Calculations on the cesium cadmium nickel fluoride Cs2CdNiF6 (P4/mmm) with PBE+U yield a V/N of 17 Å³ per atom.
With PET-OMat-S (machine-learned potential), we obtain for S (Pm-3m) (+1.5% uniaxial strain along [111]) a V/N of 17 Å³ per atom. Measurements on unstrained S (Fddd) find a volume of 25.76 Å³/atom (298 K, diffraction).
Calculations on ZrPtP2Cl2 (Pm) with SevenNet-l3i5+D3(BJ) (machine-learned potential) (remark: doubtful: it relaxed to a cell whose proportions differ from the given one's by over 8%) yield a V/N of 20 Å³ per atom.
With GGA-PBE, we obtain for intermetallic Ti5Nb (Pmm2) (-1% biaxial strain parallel to (001)) a V/N of 17 Å³ per atom.
With GGA-PBE, we obtain for intermetallic V12AlSn3 (Pmmm) (+2.25% biaxial strain parallel to (100)) a V/N of 15 Å³ per atom.
Calculations on the indium aluminum arsenide InAl2As3 (P3m1) (+0.8% [0001] uniaxial strain) with GGA-PBEsol yield a V/N of 25 Å³ per atom.
Calculations on the magnesium gallium oxide Mg4Ga2O7 (P63/mmc) with GGA-PBEsol yield a V/N of 11 Å³ per atom.
Calculations on the lead cadmium tin selenide Pb3CdSn2Se6 (Cmmm) with SevenNet-0 (machine-learned potential) yield a V/N of 28 Å³ per atom.
With MACE-MPA-0 (machine-learned potential), we obtain for the yttrium ruthenium aluminum silicide YRu3AlSi (P63/mmc) a V/N of 17 Å³ per atom.
With r²SCAN, we obtain for the manganese iron antimonide MnFeSb (P-62m) a V/N of 16 Å³ per atom.
With MACE-MPA-0+D3(BJ) (machine-learned potential), we obtain for W3MoTe8 (Pmm2) a V/N of 25 Å³ per atom.
With MACE-MPA-0 (machine-learned potential), we obtain for the yttrium aluminum oxide YAlO3 (R32) (under 6 GPa) a V/N of 11 Å³ per atom. Measurements on YAlO3 (P63/mmc) at ambient pressure find a volume of 12.34 Å³/atom (diffraction).
Calculations on NaNbO2 (P-6m2) with GGA-PBE yield a V/N of 12 Å³ per atom. Experimentally, NaNbO2 (P63/mmc) has a volume of 11.01 Å³/atom (diffraction).
With SevenNet-0 (machine-learned potential), we obtain for TaSbO5 (I4mm) (at 3 GPa) a V/N of 18 Å³ per atom.
Calculations on the platinum zinc arsenide Pt3Zn3As2 (Pmm2) with GGA-PBEsol yield a V/N of 15 Å³ per atom.
With GGA-PBE, we obtain for the titanium molybdenum tin sulfide TiMo2SnS8 (C2/m) a V/N of 21 Å³ per atom.
With GGA-PBEsol, we obtain for Al3NPSb (Cm) (+1% [100] uniaxial strain) a V/N of 18 Å³ per atom.
Calculations on ordered Sn0.25Ge0.25Si0.5O2 (Pm) (-2.25% biaxial strain parallel to (100)) with rigid-ion Morse (force field) yield a V/N of 9 Å³ per atom.
With MACE-MPA-0 (machine-learned potential), we obtain for intermetallic LiSr4Mg (I422) (-1.5% biaxial strain parallel to (100)) a V/N of 43 Å³ per atom.
With GGA-PBE, we obtain for Sn2CGe (Cm) a V/N of 22 Å³ per atom.
With GGA-PBE, we obtain for the tin tungsten oxide SnWO5 (Pmn21) a V/N of 14 Å³ per atom.
With SevenNet-0 (machine-learned potential), we obtain for the lithium silver oxide Li2Ag4O3 (P-3m1) (under 2 GPa) a V/N of 13 Å³ per atom.
With GGA-PBEsol, we obtain for L11 CoPt (AFM stacking of FM (11-20) layers) a V/N of 13 Å³ per atom. In experiments on CoPt (P4/mmm), the volume is 13.34 Å³/atom (diffraction).
Calculations on the indium gallium phosphide InGa5P6 (P3m1) with GGA-PBEsol yield a V/N of 21 Å³ per atom.
With SevenNet-0 (machine-learned potential), we obtain for the iridium palladium nickel silicide IrPdNi2Si4 (Pm) (remark: doubtful: it relaxed to a cell whose proportions differ from the given one's by over 8%) a V/N of 13 Å³ per atom.
With PET-OMAD-S (machine-learned potential), we obtain for Ti2PbC (P63/mmc) (-1.5% biaxial strain in the (0001) plane) a V/N of 15 Å³ per atom.
Calculations on the tungsten rhenium tin telluride WRe2SnTe8 (Pm) (under 2 GPa) with PBE+D3(BJ) yield a V/N of 24 Å³ per atom.
With r²SCAN, we obtain for ordered ScIn0.5Ga0.5O3 (R3) (+1.5% biaxial strain parallel to (0001)) a V/N of 12 Å³ per atom.
With SevenNet-0 (machine-learned potential), we obtain for HfZrO4 (Pc) (-1.6% uniaxial strain along [001]) a V/N of 11 Å³ per atom.
With GGA-PBEsol, we obtain for intermetallic BaInBi (P63/mmc) a V/N of 36 Å³ per atom.
With PET-OMat-S (machine-learned potential), we obtain for intermetallic MnFeCo3Ni3 (P4mm) a V/N of 11 Å³ per atom.
Calculations on HfSiO4 (F-43m) with GGA-PBE yield a V/N of 24 Å³ per atom. Measurements on HfSiO4 (I41/amd) find a volume of 10.73 Å³/atom (diffraction).